Computed values

formula & symmetry & system & method & remark & result & lab value \\
\hline
Ba$_2$RuH$_6$ & #225 & - & WC & without LO-TO splitting & highest-frequency Γ mode without LO–TO splitting 1725 cm⁻¹ & - \\
ordered LaSb$_{0.2}$P$_{0.8}$ & #71 & - & DFT-r2SCAN & - & formation enthalpy -1.73 eV atom⁻¹ & - \\
Ti$_6$PtSn & #200 & - & MS-B86bl & - & average volume per atom 16.8 Å^3/atom & - \\
SrNiGe & #129 & - & DFT (LDA) & doubtful: it includes the strain energy of another functional's geometry & formation enthalpy -0.52 eV atom⁻¹ & - \\
Mg$_2$TeF$_2$ & #139 & - & DFT-PBEsol & - & D(E) averaged from about 0.2 eV below to about 0.2 eV above E$_F$ 0.123 states/eV per atom; G$_H$ 30.60 GPa; VRH Young's modulus 80.77 GPa; elastic tensor component C$_{11}$ 129.7 GPa; elastic tensor component C$_{12}$ 66.65 GPa; elastic tensor component C$_{13}$ 37.39 GPa & - \\
10H-silicon carbide & #156 & (10$\bar{1}$0) biaxial strain, ε = +1% & MEAM (force field) & - & average volume per atom 10.5 Å^3/atom & unstrained SiC (P3m1): volume = 10.34 Å³/atom (diffraction) \\
ordered Hf$_{0.5}$Ti$_{0.5}$S$_{1.5}$Se$_{0.5}$ & #8 & - & HSE06+D3(BJ) & - & average volume per atom 20.3 Å^3/atom & - \\
lanthanum disilicide & #186 & - & DFT-HSE06 & doubtful: it includes the strain energy of another functional's geometry & formation enthalpy -0.52 eV atom⁻¹ & LaSi2 (I41/amd): formation enthalpy = -183 kJ/mol, or -0.633 eV/atom (298 K) \\
ordered MgTe$_{0.25}$Se$_{0.75}$ & #221 & (111) biaxial strain, ε = +2% & DFT-PBEsol & without LO-TO splitting & highest-frequency Γ mode without LO–TO splitting 261 cm⁻¹ & - \\
SrMg$_2$Bi$_2$ & #139 & (001) biaxial strain, ε = -2% & GW (G0W0@r2SCAN) & - & computed electronic band gap 0.68 eV & - \\
Zr$_7$In & #225 & - & MS-B86bl & - & average volume per atom 22.9 Å^3/atom & - \\
Pb$_2$Zn$_2$BiSbF$_2$ & #99 & - & MS0 & - & average volume per atom 21.8 Å^3/atom & - \\